| Crystal | Symmetry | System | experimental value | Functional | Remark | Result |
|---|---|---|---|---|---|---|
| W3TaS6Te2 | P3m1, No. 156 | Sb-for-Te substitution (SbTe) (9-fold site), sublattice concentration 1/6 | - | r2SCAN+D3(BJ) | - | density of states within about 0.4 eV of the Fermi level 0.174 states/eV per atom |
| ordered Si0.5Ge0.5 | Pmm2, No. 25 | Sb-for-Ge substitution (SbGe) (site 3 of 4), sublattice concentration 1/12 | - | LDA | - | lattice constant a 3.919 Å; lattice constant b 11.79 Å; lattice constant c 5.499 Å; mean distance from the doped site to its 4 nearest neighbours 2.584 Å; change in volume per atom 1.872 % |
| Ga3As2Sb(010) surface | Imm2, No. 44 | 18.5 Å thick film | - | BLYP+D3(BJ) | - | ionization energy 4.20 eV |
| Sb4S3Se3 | Pmc21 | - | - | PBE+D3(BJ) | - | lattice constant a 3.915 Å; lattice constant b 11.12 Å; lattice constant c 11.33 Å; density 5.524 g/cm³; mean distance to the nearest neighbour 2.622 Å; mean spacing of the layers 5.665 Å |
| In4P3As | Pm | - | - | rSCAN | - | computed widest gap near the Fermi level 0.597 eV; computed gap between filled and empty levels 0.597 eV |
| ZrNa2Se3 | P-1, No. 2 | - | ZrNa2Se3 (C2/m): volume = 23.81 Å³/atom (diffraction) | PBEsol | - | volume 23.5 Å³ per atom |
| cubic NbC(001) surface | - | 6.7 Å thick film | - | PBE | - | mean distance to the nearest neighbour 2.166 Å; distance between the film's outermost nuclei 4.609 Å; shortest distance between two atoms 2.087 Å |
| W2Mo | P-3m1 | neutral Mo vacancy, 27-atom cell, Mo-rich | - | PET-OMAD-S (machine-learned potential) | - | formation energy 3.33 eV |
| Si2C3 | - | (001) surface slab, thickness ≈ 8 Å | - | PBE | - | work function 5.39 eV |
| Zr3HfC3N | Amm2, No. 38 | - | - | PBE | - | computed band gap 0.00 eV |
| ordered Sn0.5Ge0.25Si0.25 | P3m1, No. 156 | - | - | PBE | - | elastic constant C33 103.5 GPa; elastic constant C44 24.77 GPa; Poisson's ratio (Hill average) 0.253; Vickers hardness (empirical estimate) 4.109 GPa |
| alpha-PbO2-type GeO2(100) surface | - | 4.3 Å thick film | - | MACE-MPA-0+D3(BJ) (machine-learned potential) | - | surface energy 1.59 J/m² |
| ordered Na0.5Li0.5NbO3 | R3, No. 146 | neutral Li vacancy (VLi), supercell size: 40 atoms, reference: pure elements | - | PBE | doubtful: it includes the strain energy of another functional's geometry | formation energy 5.04 eV |
| ordered In0.4Ga0.6P0.4As0.6 | Imm2, No. 44 | - | - | PBEsol | - | lattice constant a 4.043 Å; lattice constant b 4.064 Å; lattice constant c 28.85 Å; density 5.083 g/cm³; mean distance to the nearest neighbour 2.449 Å; shortest distance between two atoms 2.397 Å |
| ordered In0.6Ga0.2Al0.2N | R3m, No. 160 | Pb-for-Ga substitution (PbGa), sublattice concentration 1/4 | - | PBE | - | lattice constant a 3.441 Å; lattice constant c 42.38 Å; mean distance from the doped site to its 4 nearest neighbours 2.269 Å; change in volume per atom 2.729 % |
| Cr3VB3C(010) surface | Amm2, No. 38 | 5.9 Å thick film | - | PET-OMat-S (machine-learned potential) | - | surface energy 3.50 J/m² |